Simulation summary

r2SCAN on r2SCAN+rVV10 geometries run on pristine GaAs(110), surface Ga atom (bonded to 3 As, and to Cl of the adsorbate; 0.3 Å below the adsorbate-free surface's top heavy atom) beside the adsorbed product of the step MoO2Cl2 → MoO2Cl* + Cl*, surface concentration Γ = 0.74 nm⁻² (remark: the product may have lower forms) finished: Bader atomic charge q(Ga) in the electronic ground state = 0.93 e, Bader charge of Ga with the core hole (hole charge included) = 0.93 e
HSE06 run on AlN, Ga–vacancy defect pair (Ga_Al–V_N), minimum-energy configuration at every charge state (remark: not checked against measurements) finished: Ω_rel for q = -1 with EF at the valence-band maximum = 2.4 Å^3, relaxation volume ΔV_rel of the -1 charge state, Fermi energy at the conduction band edge = -4.6 Å^3, gradient of formation energy against tensile biaxial strain, (001) plane, charge -1, p-type limit (EF at VBM) = -41 meV/%, minimum ∂E_form/∂ε over orientations, uniaxial tension along [100] with lateral relaxation, charge state -1, Fermi level at Ev = -32 meV/%, formation energy change per unit tensile strain under [100] uniaxial stress, highest value over orientations, q = -1, EF at the valence band maximum = 21 meV/%
TASK run on H_i near the amorphous SiO2/amorphous InGaZnO4 interface, model 2, depth of 5.0 Å in amorphous SiO2 from interface 2, 1 O neighbor(s) in charge state +1, 1 Si neighbor(s) in charge state -1 (remark: one site in one model; shallow levels aren't counted) finished: stable charge state across the a-InGaZnO4 band gap = 1 e
CCSD(T)//ωB97X-D3(BJ) run on gaseous OBr2, name: oxygen dibromide (remark: not checked against measurements) finished: IE_v = 10.22 eV, E(neutral) − E(anion) with both at the neutral equilibrium geometry = 1.43 eV, adiabatic electron affinity EA_ad = 2.38 eV, VDE (anion) = 3.45 eV
RPBE run on Zn at the Cu(111)/TaN(0001) coincidence interface with N-terminated WC-type TaN, Γ = 1/0.66 atoms/nm², 4:3 interface supercell, twisted by 30°, TaN lattice strained -0.6% and -0.6% (remark: the same calculation in r2SCAN missed its lab check; an idealized interface, with no sites tried inside the TaN; the fracture surfaces are metastable) finished: solute-induced change in the work of separation per solute atom in the Rice-Wang model, solute on the TaN side after fracture (negative = embrittling) = 0.48 eV
HSE06 run on α-quartz SiO2 in No. 154, interstitial Pd atom (Pd_i), at the global minimum of its migration energy profile (remark: a rival form or path lies close; not checked against measurements) finished: Ω_rel for q = +1 with EF at the valence-band maximum = 14.4 Å^3, relaxation volume ΔV_rel of the +1 charge state, Fermi energy at the conduction band edge = 31.3 Å^3
transition-state theory on optB88-vdW//r2SCAN+rVV10 run on H-terminated Si(100)-(2×1), one H per surface dimer atom, reaction Si-H* + HfCp(OMe)3 → Si-OMe* + HfH(C5H5)(OMe)2 (HfCp(OMe)3 = (cyclopentadienyl)trimethoxohafnium), A = 1.18 nm², P = 10 Pa (remark: not checked against measurements) finished: Ea for desorption of the gaseous product (Arrhenius, 250 °C) = 0.77 eV, log10 of the desorption rate constant of the gaseous product in s⁻¹ at 250 °C = 11.8
rev-vdW-DF2 run on the reaction AlHCl2* → AlCl2* + H* on Al-terminated θ-CuAl2(001) finished: TS Al···H distance (bond cleavage) = 3.64 Å, absolute value of the transition-state imaginary frequency, frozen slab = 365 cm-1, q_ads(TS), net Bader charge = -0.87 e, zero-point vibrational energy correction to the forward reaction barrier = -0.06 eV
ωB97M-V/SMD//B3LYP-D4 run on the aqueous cleavage of the Ga-O bond of Ga(OH)2(H2O)-OGa(OH)2(H2O) (a cluster model of Ga2O3) by HF2⁻, 3 further explicit waters, etchant at 1 mol/L, a path on which the metal first binds the new group (remark: this method missed its lab check; includes the metal's uptake of water; the metal may hold too few waters; forms with a further bridge, which can be much lower, were left out) finished: product complex (PC) electronic energy relative to infinitely separated reactants = -112.5 kJ/mol
HSE06-D3(BJ)//r2SCAN+rVV10 run on hydroxylated wurtzite ZnO(0001) (5.6 bridging OH nm⁻²), reaction O-H* + MoO2Cl2 → O-MoO2Cl* + HCl (first ligand exchange), lateral cell area of 1.08 nm² (remark: not checked against measurements; the polar slab has an unscreened field) finished: reaction energy with both reactants and products at infinite separation = -1.78 eV, best-site reaction energy including product desorption, from separated reactants to separated products (best of the sites found) = -2.19 eV, product-complex energy relative to the separated reactants (products adsorbed, not yet desorbed) = -2.12 eV, desorption energy of the gas-phase product = 0.35 eV
PBEsol run on Ga,F-codoped monoclinic Hf0.5Zr0.5O2 (P21/c) with Ga on 6.25% of cation sites and F on 3.12% of anion sites, 0 GPa, Hf15Zr15Ga2O62F2 quasirandom supercell, single configuration (remark: not checked against measurements) finished: computed bandgap (counting any defect levels) = 3.67 eV
HSE06 (as a correction to r2SCAN forces) run on cubic BAs in No. 216 finished: unit cell dimension a = 4.768 Å; vs experiment: a = 4.777 Å (zinc blende, single crystal, 300 K, single-crystal XRD)
r2SCAN+rVV10 run on layered hexagonal (held flat) GaN with Mg on 12.5% of the cation sites and Si on 12.5% of the cation sites, stress-free, one quasi-random Ga36Mg6Si6N48 cell finished: effective CN of Ga = 3.8, average bond length lav of Ga = 1.954 Å, effective CN of Si = 4.0, average bond length lav of Si = 1.813 Å, effective CN of Mg = 4.3, average bond length lav of Mg = 2.072 Å
r2SCAN on r2SCAN+rVV10 geometries run on bare (0001) β-Si3N4, Si atom (in C3H9Si; bonded to 3 C, and to N of the surface) of the adsorbed product of the step SiMe3(NMe2) → SiMe3* + NMe2*, surface concentration Γ = 0.67 nm⁻² (remark: the surface is metastable, as it has a lower form; the product may have lower forms) finished: Bader atomic charge q(Si) in the electronic ground state = 2.83 e, Bader charge of Si with the core hole (hole charge included) = 2.00 e, increase in the adsorbate's Bader electron population with the core hole (an overestimate of the charge transfer) = 0.40
detailed balance with unit sticking on optB88-vdW//rev-vdW-DF2 run on AlH2(N(CH3)2) surface species on W(110) (remark: the same calculation in rev-vdW-DF2 missed its lab check on binding energies) finished: log10(k_des/s⁻¹) at 200 °C = -16.0, log10(k_des/s⁻¹) at 300 °C = -10.0, log10(k_des/s⁻¹) at 400 °C = -5.9
ωB97M-V/C-PCM//B3LYP-D4 run on aqueous cleavage of the B-O bond of [B(OH)2(OOH)-OH]⁻ by H2O2 (keeping its O-O bond), 3 extra explicit H2O, [etchant] = 1 M, dissociative mechanism (remark: this method missed its lab check; the change with temperature is unreliable) finished: common logarithm of the transition-state theory (TST) rate per bond per second in 1 molar etchant at 80 °C = 4.1